Simulation summary

r2SCAN+rVV10 run on Al2 Ca1 S2 Se2 in No. 66 finished: mass density = 3.22 g/cm3, E_hull (compound itself excluded from the hull) = 16 meV atom⁻¹, cohesion energy = 4.54 eV atom⁻¹
r2SCAN run on SrCu2GeS4 in P3221 finished: average volume per atom = 20.7 Å3/atom; vs experiment: SrCu2GeS4 (P32): volume = 20.81 Å³/atom (diffraction)
HSE06 run on Bi2 Sn1 Te4 in No. 166 (remark: without spin-orbit coupling) finished: calculated bandgap = 0.80 eV
r2SCAN run on La4Co2Sn5 in C2/m finished: elongation of the equilibrium crystal habit = 1.02, flatness of the Wulff polyhedron = 1.24, proportion of the equilibrium particle surface occupied by the dominant facet type = 19 %, surface energy weighted by Wulff facet area fractions = 0.905 J m-2, formation energy at a particle size of 5 nm = -0.469 eV atom⁻¹, Wulff crystal sphericity = 0.94